DFT results

trigonal Ga1 In1 Se2 in P-3m1, no. 164 was studied in PBE+D3(BJ), where its CBM effective mass equals 0.08 m_e.
orthorhombic Hf1 Nb1 Si4 Ti2 in Pmmm, no. 47 was studied in TPSS (remark: doubtful: the average over energy may be far from the value at the Fermi level itself, and can even change the other way), where its average DOS within approximately ±0.2 eV of the Fermi level equals 0.569 states/eV per atom.
L10 CoNi was studied in EAM (force field), where its V/N equals 12.0 Å^3/atom.
CdSnAs2 in R-3m was studied in DFT-PBEsol, where its bulk modulus K equals 73 GPa.
MgTiO3 in C2/m was studied in DFT-PBE (remark: doubtful), where its CBM effective mass equals 5.17 m_e.
La2FeScO6 in R-3 (+3% uniaxial strain along [0001]) was studied in PET-OMat-S (machine-learned potential), where its E(ε) − E(0) equals 6.870 meV per atom and its uniaxial stress (+ tensile, − compressive) equals 5.480 GPa.
tetragonal ZnCr2O4 (zinc chromite) in I41/amd, no. 141 was studied in rigid-ion Morse (force field) (remark: doubtful; without LO-TO splitting), where its ω_max(Γ) equals 846 cm-1. Experimentally, ZnCr2O4 (cubic spinel, Fd-3m) has a highest zone-centre phonon of 688 cm⁻¹ (single crystal, 300 K, Raman scattering).
Within WC, monoclinic Ba1 Na1 Si4 in P2/m, no. 10 is found to have a V/N of 23.5 Å^3/atom.
Within DFT-PBE, orthorhombic Hf1 O8 Zr3 in Pmm2, no. 25 (ε_biax = +1.6% in the (100) plane, all other strains zero) is found to have an E(ε) − E(0) of 5.988 meV per atom and an avg. in-plane stress (+ = tension) of 4.945 GPa.
Within DFT-PBEsol, HfAl in P-6m2 is found to have a V/N of 19.3 Å^3/atom.
Within DFT-r2SCAN, orthorhombic Si4 Ti1 W1 in Amm2, no. 38 (-1.2% [001] uniaxial strain) is found to have a cell length a of 3.866 angstrom, a length of lattice vector b of 3.376 angstrom, a cell parameter along the c axis of 12.74 angstrom, a calculated density of 6.873 g/cm3, an average nearest-neighbour interatomic distance of 2.550 angstrom and a shortest Ti nearest-neighbour distance of 2.621 angstrom.
hexagonal Re1 Se4 Ti1 in P-6m2, no. 187 (P = 1.5 GPa) was studied in PBE+D3(BJ), where its V/N equals 19.7 Å^3/atom.
orthorhombic Al1 Ga1 In1 N4 Sc1 in Imma, no. 74 was studied in DFT-r2SCAN (remark: doubtful: the k-points may have missed a band edge, or a crossing of bands), where its theoretical band gap equals 2.51 eV.
GaAl2N3 in Cmc21 (-2.4% biaxial strain in the (001) plane) was studied in DFT-PBEsol, where its theoretical band gap equals 3.40 eV. In the lab, GaAl2N3 (alloy, P63mc) shows a band gap of 4.87 eV (film, optical transmittance and reflectance).
MoWO6 in P4mm (+1.5% biaxial strain in the (001) plane) was studied in HSE06@PBE, where its theoretical minimum direct band gap equals 1.781 eV.
ScIn2YN4 in P3m1 (+1.5% biaxial strain in the (11-20) plane) was studied in GLLB-SC, where its theoretical band gap equals 1.74 eV.
Within PBE+U, monoclinic Ag3 Mn2 O6 Pd1 in C2/m, no. 12 is found to have a magnetic moment per atom of 0.00 μB per atom.
Within DFT-PBEsol, trigonal Al1 As3 Ga1 In1 in P3m1, no. 156 (under +1.8% shear between [0001] and [11-20]) is found to have an average nearest-neighbour interatomic distance of 2.479 angstrom, a shortest As nearest-neighbour distance of 2.446 angstrom and a maximum distance from As to its first-shell neighbors of 2.627 angstrom.
Within DFT-r2SCAN, orthorhombic N2 O1 Zr2 in Pnma, no. 62 (remark: doubtful: it includes the strain energy of another functional's geometry) is found to have a formation energy of -2.36 eV/atom.
rhombohedral LiScF4 (lithium scandium tetrafluoride) in R-3m, no. 166 (P = 2.5 GPa) was studied in AM05, where its theoretical band gap equals 5.90 eV.
trigonal Mo2 Ta1 Te8 W1 in P3m1, no. 156 was studied in rev-vdW-DF2, where its average DOS within approximately ±0.4 eV of the Fermi level equals 0.272 states/eV per atom.
trigonal As1 F1 Pt1 in P3m1, no. 156 (P = 2 GPa) was studied in rev-vdW-DF2, where its theoretical minimum direct band gap equals 1.432 eV.
Within LAK, a nanosheet of MoS2 (moly disulfide) is found to have a lowest optical phonon frequency at Γ (imaginary shown as negative) of 279.2 cm-1.
InGa4As5 in Imm2 (-1% biaxial strain in the (001) plane) was studied in PET-OMat-S+D3(BJ) (machine-learned potential), where its E(ε) − E(0) equals 1.413 meV per atom and its avg. in-plane stress (+ = tension) equals -0.961 GPa.